Calculated properties

Pd₃Pt₅Ag in Imm2 / SevenNet-l3i5 (machine-learned potential) / volume: 15.8 Å³/atom
HfAuCd₂ in F4̄3m / SCAN / formation energy: -0.26 eV/atom
SrCaF4 in Cmmm / ωB97X / calculated smallest direct gap: 13.30 eV
In₃B₂NP₄ in R3m / PET-MAD-S 1.6 (machine-learned potential) / shear modulus (Hill average): 49.60 GPa / Young's modulus (Hill average): 126.8 GPa / elastic constant C11: 144.0 GPa / elastic constant C12: 49.63 GPa / elastic constant C13: 64.53 GPa / elastic constant C33: 240.9 GPa
NaAlSe2 in P-3m1 / r2SCAN / formation energy: -1.18 eV/atom
ordered CdS₀.₇₅Se₀.₁₂₅Te₀.₁₂₅ in R3m, +2% uniaxial strain along [0001] / HSE06 / calculated band gap: 0.43 eV
BaMgO₂ in P3₁21 / PBEsol (remark: without LO-TO splitting) / highest zone-center phonon: 631 cm-1
Cs₃RbAuI₂Cl in Pm / HSE06 (remark: doubtful: it includes the strain energy of another functional's geometry) / energy of mixing from Rb4AuI2Cl and Cs4AuI2Cl in the P2/m structure: 4.477 meV/atom
Fe₂CoNi₃ in P2/m, on the lattice of Fe2CoPt3 / HSE06 (remark: doubtful: the cell isn't fully relaxed) / density of states within about 0.2 eV of the Fermi level: 0.357 states/eV per atom / spin polarisation near the Fermi level: -26.20 % / largest spin moment on one atom: 3.528 μB
RbMoSeO₆ in P312, +3% uniaxial strain along [11-20] / r2SCAN (remark: doubtful) / longest distance from Se to its first shell of neighbours: 1.901 Å
Cs₂TlCl₃ in Immm / PBEsol / electron effective mass: 0.67 m_e
ordered Mg₀.₅Zn₀.₅Hf in P4mm / PBEsol / density of states within about 0.2 eV of the Fermi level: 0.764 states/eV per atom / mean Fermi velocity: 3.476 10⁵ m/s / shear modulus (Hill average): 47.42 GPa / Young's modulus (Hill average): 119.6 GPa / elastic constant C11: 150.7 GPa / elastic constant C12: 25.77 GPa
1T-Li₂NiO₂ / r2SCAN / formation energy: -1.65 eV/atom
TaNO in C2/m / HSE06 / calculated band gap: 3.40 eV [expt.: optical gap = 2.15 eV (roughly, at an unstated temperature)]
rutile MgF₂ in P4₂/mnm, started as Pnnm / HSE06 / calculated smallest direct gap: 9.518 eV [expt.: band gap = 12.2 eV]
TiNb₂CN₂ in I4mm / HSE03 / density of states within about 0.2 eV of the Fermi level: 0.334 states/eV per atom
V5Mo2 in I4/mmm, at 10 GPa / HSE06 (remark: without LO-TO splitting) / highest zone-center phonon: 327 cm-1
Sc3VO4Br4 in Fmm2 / rVV10 / volume: 20.0 Å³/atom
B₅N₄P in I4̄ / LDA / volume: 6.8 Å³/atom
HfPdCu in I4mm / PET-MAD-S 1.6 (machine-learned potential) / shear modulus (Hill average): 54.19 GPa / Young's modulus (Hill average): 143.0 GPa / elastic constant C11: 164.9 GPa / elastic constant C12: 113.2 GPa / elastic constant C13: 98.29 GPa / elastic constant C33: 251.0 GPa
C4BiSbO6 in Cm / HSE06+D3 / calculated band gap: 3.45 eV
SnGe3 in I-42d / PBEsol / density of states within about 0.2 eV of the Fermi level: 0.026 states/eV per atom
ordered Si₀.₅Ge₀.₃₇₅Sn₀.₁₂₅ in Cm / PBEsol (remark: without LO-TO splitting) / highest zone-center phonon: 489 cm-1
Bi₃Sb₃WO₁₂ in R3 / r2SCAN / volume: 15.9 Å³/atom
CaMgGe₂Al in I4̄m2 / MACE-MPA-0 (machine-learned potential) / shear modulus (Hill average): 9.10 GPa / Young's modulus (Hill average): 25.69 GPa / elastic constant C11: 87.12 GPa / elastic constant C12: 26.67 GPa / elastic constant C13: 32.14 GPa / elastic constant C33: 81.49 GPa
V₂O₅ in P1̄, at 12 GPa / r2SCAN / volume: 11.1 Å³/atom [expt.: V2O5 (Pmmn) at ambient pressure: volume = 12.91 Å³/atom (diffraction)]
Mg3Y6Cu2Ni in Cmmm, +1% biaxial strain in the (010) plane, other dimensions held / r2SCAN (remark: without LO-TO splitting) / highest zone-center phonon: 215 cm-1
InGa₂Sb₂As in Imm2 / HSE06 / calculated smallest direct gap: 0.623 eV
Ba₃Li₂Zn in P4/mmm / r2SCAN / volume: 40.1 Å³/atom
Cu₂CdSiS₂Te₂ in Fmm2 / HISS+SOC / electron effective mass: 0.23 m_e
ScInN2 in R3m / vdW-DF-cx / elastic Debye temperature: 385.9 K
CaCu in Cmcm / SevenNet-l3i5 (machine-learned potential) / volume: 23.8 Å³/atom